Computed values

DFT (LDA) predicts that In2YAlN4 [P3m1] has a reciprocal of the direction-averaged inverse hole effective mass of 0.689 m0.

DFT (PBEsol) predicts that InNbO2Te2 [P2_1] (+2% uniaxial strain along [001], other dimensions held) has a strain energy per atom of 1.587 meV/atom and a uniaxial normal stress (compression negative) of 1.358 GPa.

DFT (PBE) predicts that Gd3CSb [Pm-3m] (+4.5% shear strain between [110] and [001]) has an average distance from each atom to its closest neighbor of 2.659 angstrom, a smallest first-neighbour distance of antimony of 3.431 angstrom and a longest Sb–neighbour distance in the first coordination sphere of 3.542 angstrom.

DFT (PBEsol) gives Hg5Se4Te [I-4m2] (+1.5% uniaxial strain along [100]) a strain energy per atom of 0.845 meV/atom and a uniaxial normal stress (compression negative) of 0.612 GPa.

DFT (PBE) predicts that a 2D form of VSnSe4 (-1% uniaxial strain along a shortest lattice vector) has a N(E) within ~0.2 eV of E_F of 0.466 states/eV per atom.

DFT (r2SCAN) predicts that Ge3Si3N8 [C2] (on the lattice of Zr3Si3N8) has a CBM effective mass of 0.25 m0.

PET-OMAD-S (machine-learned potential) gives TiHfSi4 [F222] a lowest zone-center optical phonon frequency (negative if imaginary) of 139.3 1/cm.

hybrid DFT (HSE06) predicts that InGaAlP3 [P3m1] (on the lattice of InGaAlAs3) has a theoretical bandgap energy of 1.5 eV.

PBE+rVV10L gives ordered W0.5Mo0.5 [I4_1/amd] (remark: doubtful: it includes the strain energy of another functional's geometry) an energy relative to the Cmmm ordering of -0.009 meV/atom.

DFT (PBE) gives GaIn5N6 [P3m1] (+3% biaxial strain in the (11-20) plane, other dimensions held) a theoretical bandgap energy of 0.0 eV.

DFT (PBEsol) predicts that a sheet of Ga3Sb2N (remark: doubtful) has a vacuum work function of 4.5 eV.

DFT (PBEsol) predicts that Sn3Pb6Si [R3m] has a N(E) within ~0.2 eV of E_F of 0.243 states/eV per atom.

hybrid DFT (HSE06) gives BiSb3Te6 [R3m] a theoretical direct band gap of 0.202 eV. In experiments on BiSb3Te6 (alloy, R-3m), the band gap is 0.17 eV (FTIR absorption edge).

DFT (PBE) predicts that Ag6TeSe5 [P3m1] has a lattice parameter a of 4.433 angstrom, a unit-cell parameter c of 19.00 angstrom, a crystallographic density D_x of 6.007 g cm⁻³, an average distance from each atom to its closest neighbor of 2.567 angstrom, a smallest first-neighbour distance of silver of 2.561 angstrom and a longest Ag–neighbour distance in the first coordination sphere of 2.755 angstrom.

PET-OMat-S (machine-learned potential) gives Al2NP [P3m1] a Voigt–Reuss–Hill shear modulus of 48.37 GPa, a Hill-averaged Young's modulus of 125.8 GPa, an elastic constant C11 of 161.4 GPa, an elastic constant C12 of 59.49 GPa, an elastic constant C13 of 76.09 GPa and an elastic constant C33 of 215.6 GPa.

PET-OMat-S+D3(BJ) (machine-learned potential) predicts that ordered BaZr0.5Ti0.5O3 [P4/mmm] (-1% biaxial strain in the (100) plane) has a strain energy per atom of 2.888 meV/atom and a mean in-plane normal stress in the tension-positive convention of -3.403 GPa.

DFT (PBEsol) gives CaLu2FeO6 [R-3] a crystallographic density D_x of 7.531 g cm⁻³, an average distance from each atom to its closest neighbor of 1.985 angstrom, a lattice parameter a of 5.613 angstrom, a unit-cell parameter c of 13.14 angstrom and a ⟨d⟩ from the Lu site to its 6 NNs of 2.225 angstrom.

GW (G0W0@PBE) gives ordered In0.75Al0.25N [Pm] a theoretical direct band gap of 0.924 eV.

DFT (PBEsol) gives BaPbTi2O6 [Pmm2] (-1% uniaxial strain along [001]) a longest Pb–neighbour distance in the first coordination sphere of 2.800 angstrom and an average strain perpendicular to the loading direction of 0.212 %.

r²SCAN+D3(BJ) gives SrSnBr4 [P4/nmm] a cell volume per atom of 31 A^3/atom.

DFT (r2SCAN) gives Hf2Nb2Mo2C5 [Cm] a smallest first-neighbour distance of niobium of 2.101 angstrom and a longest Nb–neighbour distance in the first coordination sphere of 2.301 angstrom.

DFT (LDA) predicts that a 2D form of GeIn2Te4 has a vacuum work function of 5.4 eV.

rev-vdW-DF2 gives Sr2ZrNbO6 [P4/mmm] a N(E) within ~0.2 eV of E_F of 0.224 states/eV per atom.

PBE+U predicts that AgInW2O8 (silver indium tungstate) [P2] has a cell volume per atom of 13 A^3/atom. In the lab, AgInW2O8 (P2/c) shows a volume of 12.95 Å³/atom (diffraction).

GW (G0W0@PBE) predicts that ordered Ga0.75Al0.25P0.75As0.25 [Cm] (remark: doubtful: the k-points may have missed a band edge, or a crossing of bands) has a theoretical bandgap energy of 2.1 eV.

DFT (LDA) gives a 2D form of Sb2Te3 (antimony telluride) (+2% uniaxial strain in its plane, at right angles to a shortest lattice vector) an ionization energy of 5.0 eV.

PET-OMAD-S (machine-learned potential) gives InCu3O2 [R-3m] (at 7.5 GPa) a lowest zone-center optical phonon frequency (negative if imaginary) of 75.61 1/cm.

DFT (PBE) predicts that Pd2NiPtGe4 [Pm] (-0.8% biaxial strain in the (001) plane) has a N(E) within ~0.2 eV of E_F of 0.325 states/eV per atom.

DFT (r2SCAN) predicts that cristobalite-type germanium dioxide [P4_12_12] (remark: without LO-TO splitting) has a highest optical phonon frequency at Γ of 948 1/cm. Experimentally, GeO2 (rutile-type, P42/mnm) has a highest zone-centre phonon of 873 cm⁻¹ (300 K, micro-Raman spectroscopy).

MACE-MPA-0 (machine-learned potential) predicts that CuScSi2O6 [C2/c] has a Voigt–Reuss–Hill shear modulus of 22.81 GPa and a Hill-averaged Young's modulus of 57.37 GPa.

DFT (LDA) predicts that a 2D form of GeSb2Te4 (GST124) has a mean in-plane stiffness (2D Young's modulus) of 95.21 N/m.

DFT (PBEsol) predicts that RePdAgIn [F-43m] has a cell volume per atom of 17 A^3/atom.